Computed values

DFT (r2SCAN) run on triclinic LiMo2O8Y (P-1, no. 2) finished: calculated density = 4.44 g/cm³, E_hull (compound itself excluded from the hull) = 1 meV atom⁻¹, cohesive energy = 5.91 eV per atom [experiment: LiMo2O8Y (scheelite, I41/a): density = 4.67 g/cm³ (single crystal)]
rev-vdW-DF2 run on ScOBr (Pmmn) finished: calculated density = 3.84 g/cm³
r²SCAN+U run on orthorhombic BaCoO6Si2 (Pmmm, no. 47) finished: maximum local moment m_max = 2.45 Bohr magnetons, spontaneous magnetization = 0.00 T, magnetic energy difference ΔE = E_other − E_FM (lowest-energy other order) = -77 meV per magnetic atom
hybrid DFT (HSE06) run on tetragonal Br6TeTl2 (P4/mnc, no. 128) finished: calculated direct band gap = 2.84 eV [experiment: optical gap = 2.06 eV (optical)]